Compound, Space group, Functional, Remark, Result, measured
orthorhombic InBiBa2S5, "Cmc21, #36", r2SCANh, -, lattice constant a 4.180 Å; lattice constant b 18.474 Å; lattice constant c 12.901 Å, "a = 4.253, b = 18.252, c = 12.685 Å (293 K, diffraction, on the paper's own axes)"
Ruddlesden–Popper Ti2Sr3O7, "I4/mmm, #139", vdW-DF2, -, energy of formation -3.45 eV/atom, -
α-Fe2O3, R-3c, vdW-DF2, in its own antiferromagnetic order, net moment 0.00 μB/atom, "saturation moment per atom 0.002 μB (α (hematite), in a saturating field, along perpendicular to [111], weak ferromagnetic moment of canted antiferromagnet)"
monoclinic FeTe2O5Br, "P21/c, #14", PBE+D3, D3 may have made this false; in its own antiferromagnetic order, net moment 0.00 μB/atom, -